Simulation summary

Within GGA-PBEsol, TaHfSi$_{8}$C$_{10}$ [Cm] is found to have a calculated energy band gap of 0.00 eV.

Within HSE06@PBE, ordered Ga$_{0.625}$Al$_{0.375}$Se [P3m1] (-2% biaxial strain in the (0001) plane) is found to have a calculated minimum direct band gap of 2.613 eV.

rutile MoO2 [P42/mnm] was studied in HSE03, where its calculated energy band gap equals 0.00 eV.

In the lab, unstrained LuGe2 (ZrSi2 type, Cmcm) shows a band gap of 0 eV (a metal, no gap). Within r²SCAN, LuGe2 [Cmmm] (+2% biaxial strain in the (100) plane) is found to have a calculated energy band gap of 0.00 eV.

Within PET-MAD-S 1.6 (machine-learned potential), VScC$_{2}$ [R$\bar{3}$m] (+1.5% biaxial strain in the (0001) plane) is found to have a cell volume per atom of 10.7 A^3/atom.

Ti$_{4}$ZrHfN$_{6}$ [C2] was studied in rev-vdW-DF2, where its DOS near E$_{F}$ (about ±0.4 eV) equals 0.410 states/eV per atom.

Within PET-OMat-S (machine-learned potential), Co$_{2}$Ta [Fd$\bar{3}$m] (remark: without LO-TO splitting) is found to have a maximum zone-center phonon frequency (no LO-TO splitting) of 357 cm^-1.

Within r²SCAN, PbSi$_{3}$C$_{4}$ [P$\bar{4}$3m] (remark: doubtful: it includes the strain energy of another functional's geometry) is found to have an energy relative to the ordered Amm2 structure of -32.27 meV/atom.

ordered Hf$_{0.4}$Zr$_{0.6}$O$_{2}$ [I4/mmm] (+1% biaxial strain in the (001) plane) was studied in GGA-PBEsol, where its directionally averaged hole effective mass (harmonic mean) equals 0.698 m_0, its E(ε) − E(0) equals 3.873 meV/atom and its mean in-plane normal stress in the tension-positive convention equals 6.125 GPa.

Experiment gives TlGaS2 (C2/c) a band gap of 2.45 eV (direct). TlGaS2 [P-6m2] was studied in LDA, where its calculated energy band gap equals 0.33 eV.

MgSn$_{5}$O$_{6}$ [P4mm] (+1.5% biaxial strain in the (001) plane) was studied in r2SCAN+D3(BJ), where its cell volume per atom equals 17.6 A^3/atom.

La$_{2}$MgS$_{4}$ [Fd$\bar{3}$m] (at 1.5 GPa) was studied in GGA-PBEsol, where its calculated minimum direct band gap equals 1.596 eV.

Within GGA-PBEsol, Zn$_{5}$HgSe$_{6}$ [Pm] is found to have a formation energy per atom of -0.57 eV per atom.

ordered In$_{0.8}$Al$_{0.2}$N [C2/m] (-2% biaxial strain in the (001) plane) was studied in GGA-PBEsol, where its a-axis lattice constant equals 10.46 Å, its lattice constant b equals 3.141 Å, its cell parameter along the c axis equals 7.930 Å, its calculated density equals 8.050 g cm⁻³, its mean NN distance equals 2.188 Å and its distance from aluminum to the closest atom in its first coordination shell equals 2.112 Å.

Within revPBE+D3(BJ), Bi$_{4}$PO$_{4}$I [C2/m] (-0.75% biaxial strain in the (001) plane) (remark: doubtful: the gap is so narrow that the bands may be inverted) is found to have a directionally averaged hole effective mass (harmonic mean) of 0.392 m_0.

A free-standing 2D crystal of ordered CrI$_{0.5}$Br$_{2.5}$ (-1% biaxial strain in its plane) was studied in GGA-PBE (remark: doubtful), where its ionization potential (IP) equals 5.89 eV.

PtSi$_{2}$C$_{2}$Sn [Imm2] (+2% uniaxial strain along [100]) was studied in PET-OMat-S (machine-learned potential), where its E(ε) − E(0) equals 4.620 meV/atom and its uniaxial stress (+ tensile, − compressive) equals 4.978 GPa.

As measured, WSe2 (1H monolayer, P63/mmc) has a hole mass of 0.4 m_e (monolayer, doped, scanning SET compressibility). Within PBE+D3(BJ), 2H-WSe$_{2}$ (+2% uniaxial strain along [1-100], other dimensions held) is found to have a directionally averaged hole effective mass (harmonic mean) of 0.795 m_0, an E(ε) − E(0) of 4.645 meV/atom and a uniaxial stress (+ tensile, − compressive) of 3.751 GPa.

Y2HfTiO7 [C2/m] (C2/m order with 100% unlike pairs) was studied in WC, where its directionally averaged hole effective mass (harmonic mean) equals 1.553 m_0 and its energy relative to the ordered Cm structure equals -0.012 meV/atom.

Measurements on unstrained RhY (Pm-3m) find a volume of 19.77 Å³/atom (diffraction). CsCl-type RhY (-0.75% uniaxial strain along [001]) was studied in GGA-PBEsol, where its cell volume per atom equals 19.3 A^3/atom.

Within PET-OMat-S (machine-learned potential), CoRuSi$_{4}$ [R$\bar{3}$m] is found to have a bulk modulus K of 159 GPa.

V$_{2}$Hf$_{3}$CN$_{4}$ [R3m] was studied in PET-OMat-S (machine-learned potential), where its cell volume per atom equals 10.8 A^3/atom.

ordered CdSe$_{0.5}$Te$_{0.5}$ [R3m] was studied in Stillinger-Weber (force field), where its cell volume per atom equals 30.7 A^3/atom.

Within SevenNet-0 (machine-learned potential), Sr2TiNbO6 [P4/mmm] is found to have a lowest optical-branch frequency at the BZ center (negative for an imaginary mode) of 77.77 cm^-1.

spinel ZnCr2S4 [Fd-3m] (-1.5% uniaxial strain along [001], other dimensions held) was studied in GGA-PBE (remark: without LO-TO splitting), where its maximum zone-center phonon frequency (no LO-TO splitting) equals 374 cm^-1.

LuCuNiGe2 [P4/nmm] was studied in GGA-PBE, where its a-axis lattice constant equals 4.008 Å and its cell parameter along the c axis equals 10.16 Å.

Within GGA-PBEsol, NiFeB$_{2}$ [Pmc2$_{1}$] is found to have a calculated energy band gap of 0.00 eV.

MoWS$_{2}$Se$_{2}$ [P$\bar{6}$m2] was studied in GFN1-xTB (tight binding) (remark: doubtful: it relaxed to a cell whose proportions differ from the given one's by over 8%), where its C13 equals 10.71 GPa, its C33 equals 90.41 GPa and its C44 equals 11.97 GPa.

Experimentally, SrTiO3 (Pm-3m) has a formation enthalpy of -400.9 kcal/mol (298 K). SrTiO3 [P4mm] was studied in GGA-PBE (remark: doubtful: it includes the strain energy of another functional's geometry), where its formation energy per atom equals -3.14 eV per atom.

Within GGA-PBE, PdCoFe [P3m1] is found to have an a-axis lattice constant of 2.698 Å, a cell parameter along the c axis of 6.202 Å, a calculated density of 9.394 g cm⁻³ and a mean NN distance of 2.498 Å.

Experiment gives CeB6 (Pm-3m) a formation enthalpy of -81 kcal/mol, or -0.502 eV/atom (298 K). Within GGA-PBE, CeB$_{6}$ [Pm$\bar{3}$m] is found to have a formation energy per atom of -0.52 eV per atom.

ordered Hf$_{0.5}$Zr$_{0.5}$O$_{2}$ [P$\bar{4}$m2] (at 6 GPa) was studied in GGA-PBEsol, where its relative change in volume ΔV/V$_{0}$ equals -2.850 %.